Mg₃P₂O₈ [Cmce] (+2% biaxial strain parallel to (001)) was studied in GGA-PBEsol, where its strain energy equals 4.790 meV atom⁻¹ and its average in-plane normal stress (+ tensile, − compressive) equals 4.000 GPa.
hafnium tantalum germanide (HfTa₂Ge₂) [P4/mbm] (ε = +2% along [110], all other strain components zero) was studied in GGA-PBEsol, where its theoretical bandgap energy equals 0.00 eV.
silver mercury indium selenide (Ag₃Hg₂In₃Se₈) [P-4] was studied in r²SCAN, where its formation enthalpy equals -0.46 eV atom⁻¹.
the Zr-Cu-Al compound Zr₂CuAl [P4/mmm] was studied in HSE, where its formation enthalpy equals -0.31 eV atom⁻¹.
Within SevenNet-0 (machine-learned potential), manganese iron arsenide (Mn₂FeAs) [F-43m] (uniaxial strain ε = +1% along [111]) is found to have a strain energy of 0.442 meV atom⁻¹ and a uniaxial stress σ (positive in tension) of 1.198 GPa.
Within HSE, ordered RbZn₀.₅Cd₀.₅As [P-4m2] is found to have an average volume per atom of 28.3 Å^3/atom.
TaNbPd4 [Cmmm] (+1% biaxial strain in the (001) plane) was studied in BEEF-vdW, where its theoretical bandgap energy equals 0.00 eV.
Within HSE12s, rock-salt scandium phosphide is found to have a theoretical bandgap energy of 0.00 eV. Experiment gives it a band gap of 1.1 eV.
Within HSE, the Sc-V compound ScV₂ [P6/mmm] (+2% biaxial strain parallel to (0001)) is found to have a theoretical bandgap energy of 0.00 eV.
scandium(III) telluride [R-3c] was studied in MACE-MPA-0 (machine-learned potential) (remark: without LO-TO splitting), where its ω_max(Γ) equals 236 1/cm.
Within PET-OMAD-S (machine-learned potential), SnTi₄C₂Se [P-6m2] is found to have a lowest zone-center optical phonon frequency (negative if imaginary) of 79.87 1/cm.
CdCu₂SiTe₄ [Ama2] (+6.75% shear deformation between [100] and [010]) was studied in r²SCAN (remark: doubtful), where its CBM effective mass equals 0.27 m₀.
Within r2SCAN+D3(BJ), ReMo₂SSe₅ [Cm] (P = 8 GPa) is found to have a density of electronic states g(E) within roughly 0.2 eV on either side of the Fermi level of 0.395 states/eV per atom.
CrPt5 [Pm] (+2.4% uniaxial strain along [010]) was studied in r²SCAN, where its magnetic moment per atom equals 0.00 Bohr magnetons per atom.
SrSb₂Co₂O₇ [C2] was studied in PBE+U, where its magnetic moment per atom equals 0.00 Bohr magnetons per atom.
germania [Pa-3] was studied in AM05, where its average volume per atom equals 8.7 Å^3/atom. Experimentally, GeO2 (P42/mnm) has a volume of 9.21 Å³/atom (diffraction).